Simulation summary

## TiNiSi-type CoMnSi, +1% uniaxial strain along [010]
PBEsol results
DOS within ~0.4 eV of EF: 0.719 states/eV per atom
spin polarization near the Fermi level: -20.69 %
maximum site-projected spin moment: 2.751 μB
strain energy per atom: 0.588 meV atom⁻¹
σ (uniaxial, tension positive): 1.942 GPa
experiment: unstrained CoMnSi (Pnma): ordered moment = 2.2 μB (powder, for Mn, neutron diffraction)

## Au4Pd3Hf2 (space group C2/m), +1.6% uniaxial strain along [010]
r2SCAN results
DOS within ~0.2 eV of EF: 0.314 states/eV per atom
strain energy per atom: 1.443 meV atom⁻¹
σ (uniaxial, tension positive): 1.651 GPa

## C6H14F2N2O10Sn2 (space group P-1)
rVV10 results
remark: doubtful
conduction-band effective mass: 3.12 m_e

## Ni7Sn (space group Fm-3m), at 3 GPa
PBEsol results
magnetization M: 0.3 μ_B/atom

## IrSi (space group P6_3/mmc)
optB88-vdW results
Debye temperature derived from elastic moduli: 333.9 K

## Ga6N2P3As (space group P3m1)
PBEsol results
V/N: 17 Å3/atom

## Al2V2FeMn3 (space group Fmmm)
optPBE-vdW results
remark: doubtful
DOS within ~0.2 eV of EF: 0.739 states/eV per atom
spin polarization near the Fermi level: -82.03 %
maximum site-projected spin moment: 1.343 μB

## NiIr5 (space group Cmmm)
r2SCAN results
theoretical band gap Eg: 0.0 eV

## MnB2 (space group P6/mmm), +2.4% uniaxial strain along [0001]
PBEsol results
σ (uniaxial, tension positive): 6.725 GPa

## MoIr3Pt2 (space group C2/m)
MACE-MPA-0 (machine-learned potential) results
lowest Γ-point phonon frequency excluding acoustic modes (imaginary reported as negative): 70.99 cm⁻¹

## MnFe2 (space group C2/m), +3% uniaxial strain along [010]
LDA results
theoretical band gap Eg: 0.0 eV

## Zn3Ru3Sc6BC2 (space group C2/m)
PBEsol results
DOS within ~0.4 eV of EF: 0.366 states/eV per atom